DFT (PBEsol) gives Sc3AuO6 (P-1) a ΘD (elastic) of 518.5 K.
PBEsol0 gives ottemannite (Sn2S3) (Pnma, no. 62) (uniaxial strain ∥ [010]: +0.5%) (remark: without LO-TO splitting) a top zone-centre optical mode of 334 cm-1.
DFT (PBEsol) gives monoclinic Ca4Zn2SbAsBi2 (Cm, no. 8) a B0 of 42 GPa.
DFT (r2SCAN) gives MgCN2 (R-3m) (at 8 GPa) a unit-cell parameter a of 3.155 Å, a cell parameter along the c axis of 14.02 Å, a crystal density of 2.651 g/cm³, a mean NN distance of 1.449 Å, a shortest N–neighbor distance in the first coordination shell of 1.219 Å and a maximum first-shell bond length around nitrogen of 1.219 Å. When MgCN2 (R-3m) at ambient pressure is measured, a = 3.273, c = 14.128 Å (powder X-ray diffraction).
HSE12s gives tetragonal YAg2GaS4 (I-4, no. 82) (cell parameters taken from ScAg2GaS4) a min. optical phonon freq. at Γ (imag. as negative) of 24.86 cm-1.
DFT (PBEsol) gives tetragonal ZrSc3In2Al2 (I4mm, no. 107) an electronic DOS in a window of about ±0.4 eV centered on the Fermi energy of 0.826 states/eV per atom, a G_VRH of 50.42 GPa, a Hill Young's modulus EH of 126.1 GPa, a highest zone-center phonon frequency of the computed cell of 294.2 cm-1, a mixing enthalpy with respect to P4/mmm Zr2InAl and P4/mmm Sc2InAl of 10.73 meV atom⁻¹ and a VRH Poisson's ratio of 0.251.
r2SCAN+SOC gives hexagonal HfNbN2 (P-6m2, no. 187) (superlattice period 3 + 3) an electronic DOS in a window of about ±0.4 eV centered on the Fermi energy of 0.289 states/eV per atom.
PBE0 gives tetragonal CaMg2H6 (P4/mmm, no. 123) a min. optical phonon freq. at Γ (imag. as negative) of 158.9 cm-1.
DFT (PBEsol) predicts that trigonal SrZnCdF6 (P312, no. 149) has a G_VRH of 22.26 GPa, a Hill Young's modulus EH of 60.12 GPa, a highest zone-center phonon frequency of the computed cell of 420.8 cm-1, a mixing enthalpy with respect to P-31m SrZn2F6 and P-31m SrCd2F6 of 5.848 meV atom⁻¹, a VRH Poisson's ratio of 0.350 and a longitudinal sound velocity vl (polycrystalline) of 4.591 km s⁻¹.
evGW0@r2SCAN predicts that tetragonal ScHfTaO6 (P4_2nm, no. 102) (uniaxial strain ∥ [100]: +3%) has a calculated lowest direct bandgap of 5.608 eV.
MS0 gives hexagonal LuCuSn (P6_3mc, no. 186) an electronic DOS in a window of about ±0.2 eV centered on the Fermi energy of 0.141 states/eV per atom.
DFT (r2SCAN) gives monoclinic In4Al2AsPSb4 (C2, no. 5) (external pressure of 2 GPa) a calculated lowest direct bandgap of 0.574 eV.